compound & space group & case & theory & remark & result & expt. \\
\hline
orthorhombic ScInN2 & Pmc21, #26 & - & r²SCAN & - & bulk modulus 142 GPa & - \\
trigonal LBGO & P3121, #152 & - & an estimate of Ce³⁺'s light (r2SCAN+U ΔSCF and a learned potential's force constants, scaled to measurement) & - & estimated energy of Ce³⁺'s 5d-4f emission 3.89 eV & - \\
cubic AuAl31 & Pm-3m, #221 & - & r²SCAN & - & theoretical band gap 0.0 eV & - \\
LiTaTeO6 & R3 & (10-10) surface & r2SCAN+rVV10 & - & surface energy 1.6 J/m² & - \\
scheelite gadolinium orthotantalate & - & - & r2SCAN, with HSE06's ε∞ & - & static dielectric constant 18 & - \\
AlNbO4 & Cm & - & HSE06 & - & formation energy -2.8 eV per atom & - \\
(101) orthorhombic TmPd2Si surface & Pnma, #62 & - & r²SCAN & on (101), S next to Tm, H to Pd and Tm & energy of H2S's fragments side by side in r2SCAN -1.94 eV & - \\
(10-10) hexagonal Th2RuAl3 surface & P63/mmc, #194 & - & r²SCAN & - & surface energy 1.3 J/m² & - \\
MgFe2O4 & Fd-3m & - & r2SCAN+U & - & volume 11 Å³ per atom & volume 10.43 Å³/atom (diffraction) \\
triclinic Ba15MoP48 & P1, #1 & - & r2SCAN+rVV10 & - & volume 25 Å³ per atom & - \\
(111) cubic MgZnSn surface & F-43m, #216 & - & r²SCAN & - & surface energy 0.9 J/m² & - \\
hexagonal FeNiP & P-62m, #189 & - & r²SCAN & - & magnetic moment 0.0 μB per atom & - \\
hexagonal Cd2Ti3O8 & P63mc, #186 & - & r²SCAN & - & density 5.12 g/cm³; energy above competing phases 60 meV/atom; cohesive energy 5.66 eV/atom & - \\
hexagonal KZnAs & P63/mmc, #194 & - & HSE06 & - & theoretical band gap 1.2 eV & - \\
(10-17) rhombohedral Lu2Fe3Al surface & R-3m, #166 & - & r²SCAN & - & surface energy 1.8 J/m² & - \\
sulvanite-type copper vanadium selenide & - & - & a search for surface states (r2SCAN) & - & theoretical reach of empty surface states into the gap 0.19 eV; theoretical reach of filled surface states into the gap 0.00 eV; theoretical part of the gap that surface states fill 0.19 eV & - \\